Simulation summary

## NaTl-type LiZn (space group Fd-3m)
r²SCAN+rVV10 results
volume per atom: 14.1 A^3/atom
experiment: volume = 15.14 Å³/atom (diffraction)

## wurtzite InP (space group P63mc)
DFT (PBEsol) results
elastic modulus C33: 130.0 GPa
elastic modulus C44: 26.43 GPa
Poisson's ratio νH in the Hill approximation: 0.294
empirically predicted hardness HV: 4.818 GPa
speed of sound (longitudinal, polycrystalline): 4.785 km s⁻¹
S-wave velocity of the polycrystalline material: 2.586 km s⁻¹
experiment: InP (F-43m): Poisson's ratio = 0.36, microindentation hardness = 4.1 GPa, longitudinal speed of sound = 4.99 km/s, transverse speed of sound = 3.08 km/s

## Hf2CuAl (space group Fm-3m)
r2SCAN meta-GGA results
volume per atom: 17.7 A^3/atom

## WNb (space group Pm-3m)
DFT-LDA results
volume per atom: 16.1 A^3/atom

## fcc Sn
PET-MAD-S 1.6 (machine-learned potential) results
volume per atom: 27.2 A^3/atom
experiment: Sn (I41/amd): volume = 27.06 Å³/atom (298 K, diffraction)

## HfN (space group P63/mmc)
r2SCAN meta-GGA results
remark: without LO-TO splitting
highest phonon wavenumber at q = 0 (without LO–TO splitting): 648 cm⁻¹

## Ti2CuAl (space group P4/mmm)
EAM (force field) results
VRH shear modulus G: 27.80 GPa
Hill-averaged Young's modulus: 75.35 GPa
elastic modulus C11: 126.3 GPa
elastic modulus C12: 52.58 GPa
elastic modulus C13: 81.98 GPa
elastic modulus C33: 96.19 GPa

## NaLi3I4 (space group Pm-3m)
rSCAN results
CBM effective mass: 0.31 m_e